{"compound": "Co₂ZrP₂", "space_group": "I4/mmm, #139", "method": "optPBE-vdW", "density of states within about 0.2 eV of the Fermi energy [states/eV per atom]": 0.468, "spin polarization near the Fermi level [%]": -4.84, "largest on-site spin moment [Bohr magnetons]": 0.518, "MAE per atom (> 0 for easy axis) [meV/atom]": 0.033, "magnetocrystalline anisotropy constant K (K > 0 for an easy axis) [MJ/m³]": 0.411, "orbital moment m_orb of the most strongly magnetic element [Bohr magnetons]": 0.021}
{"compound": "AgTi₂", "space_group": "I4/mmm, #139", "system": "-2.25% [001] uniaxial strain, lateral dimensions fixed", "method": "r2SCAN+D3(BJ)", "density of states within about 0.2 eV of the Fermi energy [states/eV per atom]": 0.511, "mean carrier speed at the Fermi energy [10⁵ m/s]": 4.047, "strain energy [meV/atom]": 4.055, "tension-positive uniaxial stress [GPa]": -3.795}
{"compound": "In4GaN5", "space_group": "I-4", "system": "-1.2% biaxial strain in the (001) plane", "method": "r2SCAN+D4", "strain energy [meV/atom]": 2.153, "mean biaxial stress (tension positive) [GPa]": -2.006}
{"compound": "K2BrI", "space_group": "P4/mmm", "method": "vdW-DF3-opt2", "harmonic mean of the directional hole effective masses [m_0]": 1.046, "polycrystalline shear modulus in the Voigt-Reuss-Hill approximation [GPa]": 7.68, "E_VRH [GPa]": 19.61, "elastic tensor component C11 [GPa]": 24.72, "elastic tensor component C12 [GPa]": 16.16}
{"compound": "Al₃In₃N₅Sb", "space_group": "P3m1, #156", "method": "PET-MAD-S 1.6 (machine-learned potential)", "average volume per atom [Å3/atom]": 15.4}
{"compound": "GeSiC", "space_group": "I41md", "method": "r²SCAN", "average volume per atom [Å3/atom]": 14.1}
{"compound": "rhombohedral lanthanum gallate", "space_group": "R-3c, #167", "experimental value": "volume = 11.91 Å³/atom (diffraction)", "method": "GGA-PBEsol", "average volume per atom [Å3/atom]": 11.7}
{"compound": "Hg2ZnSe2Te", "space_group": "I-4m2", "method": "SevenNet-0 (machine-learned potential)", "remark": "without LO-TO splitting", "highest optical phonon frequency at Γ [cm-1]": 169}
{"compound": "Cu₂Ni₇", "space_group": "P-31m, #162", "system": "at 12 gigapascals", "method": "LDA", "density of states within about 0.2 eV of the Fermi energy [states/eV per atom]": 1.508, "spin polarization near the Fermi level [%]": -66.76, "largest on-site spin moment [Bohr magnetons]": 0.482}
{"compound": "MgZn₂La₄", "space_group": "R-3m, #166", "method": "PET-MAD-S 1.6 (machine-learned potential)", "remark": "without LO-TO splitting", "highest optical phonon frequency at Γ [cm-1]": 186}
{"compound": "Cu₈Mo", "space_group": "I4/mmm, #139", "method": "HSE", "calculated energy band gap [eV]": 0.00}
{"compound": "Nb₂Zr₂B₃", "space_group": "C2/m, #12", "method": "GGA-PBEsol", "remark": "without LO-TO splitting", "highest optical phonon frequency at Γ [cm-1]": 613}
{"compound": "Zn2Sc2S2Se3", "space_group": "P-3m1", "method": "HSE06+D3(BJ)", "electron band mass [m_0]": 0.56}
{"compound": "VHfO₄", "space_group": "I4₁md, #109", "system": "+1.5% [100] uniaxial strain, lateral dimensions fixed", "method": "GGA-PBEsol", "density of states within about 0.4 eV of the Fermi energy [states/eV per atom]": 0.364, "spin polarization near the Fermi level [%]": 94.36, "largest on-site spin moment [Bohr magnetons]": 1.001, "strain energy [meV/atom]": 3.137, "tension-positive uniaxial stress [GPa]": 6.405}
{"compound": "MoTiCN", "space_group": "R3m, #160", "system": "at 6 gigapascals", "method": "r²SCAN", "relative volume change [%]": -1.853}
{"compound": "CrCo₂CuO₄", "space_group": "C2/m, #12", "method": "PET-OMat-S (machine-learned potential)", "remark": "without LO-TO splitting", "highest optical phonon frequency at Γ [cm-1]": 692}
{"compound": "Cu₃Se₂", "space_group": "R32, #155", "system": "+3.6% (0001) biaxial strain, out-of-plane dimension fixed", "method": "LDA", "density of states within about 0.2 eV of the Fermi energy [states/eV per atom]": 0.837}
{"compound": "Mg2AgAlTe4", "space_group": "I-42m", "system": "-1.5% biaxial strain in the (100) plane", "method": "DSH", "calculated direct gap Eg,dir [eV]": 2.974}
{"compound": "CrBiO3", "space_group": "Pm-3m", "experimental value": "CrBiO3 (monoclinic distorted perovskite, C2/c): ordered moment = 2.55 μB (powder, for Cr, neutron diffraction)", "method": "r²SCAN", "largest on-site spin moment [Bohr magnetons]": 2.432}
{"compound": "Au₂In₃P₅", "space_group": "P4/mmm, #123", "method": "WC+SOC", "calculated energy band gap [eV]": 0.00}
{"compound": "In₂CuPt₂MnTi₂", "space_group": "P-4m2, #115", "system": "with the lattice vectors of Ti₂MnPt₂CuAl₂", "method": "r²SCAN", "elastic tensor component C33 [GPa]": 325.6, "elastic tensor component C44 [GPa]": 141.1, "Poisson's ratio from the Hill-averaged bulk and shear moduli": 0.365, "longitudinal wave velocity of the polycrystalline aggregate [km s⁻¹]": 5.622, "vt (polycrystal) [km s⁻¹]": 2.589, "Debye temperature (elastic) [K]": 360.6}
{"compound": "krypton (Kr)", "space_group": "Fm-3m, #225", "experimental value": "Kr (fcc, Fm-3m): exciton binding energy = 1.53 eV (Wannier series Rydberg, fitted for n >= 2); Kr (solid, Fm-3m): refractive index = 1.367 (at 589 nm, 67 K)", "method": "HSE06+BSE", "remark": "doubtful: the result may owe much to the strain of another method's geometry", "binding energy Eb of the lowest-energy direct exciton [eV]": 2.023, "lowest dipole-allowed exciton energy [eV]": 6.624, "refractive index at 589 nm including excitonic effects": 1.474}
{"compound": "CuSF", "space_group": "C2/m, #12", "method": "r2SCAN+D3(BJ)", "remark": "doubtful", "density of states within about 0.2 eV of the Fermi energy [states/eV per atom]": 0.439}
{"compound": "MnB₂SiO₆", "space_group": "R-3, #148", "method": "GGA-PBEsol", "formation energy from the elements [eV/atom]": -2.34}